DFT-HSE06 predicts that MgLaScIn (#216) has a density of states within about 0.2 eV of the Fermi level of 0.559 states/eV per atom, a mean Fermi velocity of 3.573 10⁵ m/s, a shear modulus (Hill average) of 31.01 GPa, a Young's modulus (Hill average) of 77.92 GPa, an elastic constant C11 of 70.04 GPa and an elastic constant C12 of 45.01 GPa.

BEEF-vdW gives Co3RuAl2 (#99) a volume of 12.3 Å³/atom.

B3LYP gives Rb2MgGeTe4 (I-42m) (+0.8% biaxial strain in the (100) plane) a calculated band gap of 1.99 eV.

DFT-r2SCAN predicts that InCu3O2 (#166) (remark: without LO-TO splitting) has a highest zone-center phonon frequency of 620 cm-1.

DFT (LDA) gives CdGa2Se4 (P-42m) a volume of 24.6 Å³/atom. In experiments on CdGa2Se4 (I-4), the volume is 25.28 Å³/atom (diffraction).

DFT-HSE06 gives CuAu-ordered Ga0.5Al0.5N (#115) a calculated smallest direct gap of 4.177 eV.

BEEF-vdW predicts that NaPbSb (#216) has a lowest optical phonon at the zone centre (negative if imaginary) of 87.08 cm⁻¹.

SG4 predicts that double perovskite NaLa2TaO6 has a calculated band gap of 4.04 eV.

AM05 gives Pt2Si (#139) (remark: without LO-TO splitting) a highest zone-center phonon frequency of 349 cm-1.

BEEF-vdW predicts that Ir5Ni (#123) ((110) biaxial strain, ε = +2%) has a volume of 14.4 Å³/atom.

SevenNet-l3i5 (machine-learned potential) gives ZrGeSb (#129) ([001] axis strained uniaxially by -1%) (remark: without LO-TO splitting) a highest zone-center phonon frequency of 175 cm-1.

PBEsol+DMFT predicts that PdInO2 (#166) has a largest lasting moment of a d shell in the paramagnet of 0.135 μB, a largest instantaneous moment of a d shell of 0.894 μB and a mass enhancement of the quasiparticles of 1.497.